Calculated properties

With r2SCAN+D4 with independent particles and HSE06's gap, at 589 nm, we obtain for Nb2I5Br3 (space group #1) (gap: HSE06, wavelength: 589, thickness: 500) a n at 589 nm of 3.21 and a birefringence (λ = 589 nm) of 0.977.
With r2SCAN with independent particles and HSE06's gap, at 589 nm, we obtain for beta-Li3PO4 (space group #31) (gap: HSE06, wavelength: 589, thickness: 500) a n at 589 nm of 1.57 and a birefringence (λ = 589 nm) of 0.003. As measured, it has a refractive index of 1.55 (at 589 nm, least principal value, optical mineralogy).
Calculations on ZnBe4O5 (space group #4) (gap: HSE06, wavelength: 589, thickness: 500) with r2SCAN with independent particles and HSE06's gap, at 589 nm yield a n at 589 nm of 1.75 and a birefringence (λ = 589 nm) of 0.016.
Calculations on K2Ta3Cl9 (space group #12) (gap: HSE06, wavelength: 589, thickness: 500) with an independent-particle absorption spectrum (r2SCAN+rVV10, shifted to HSE06's gap) yield a n at 589 nm of 3.70.
Calculations on MgV4O5 (space group #139) (gap: HSE06, wavelength: 589, thickness: 500) with r2SCAN with independent particles and HSE06's gap, at 589 nm yield a n at 589 nm of 2.34 and a birefringence (λ = 589 nm) of 0.042.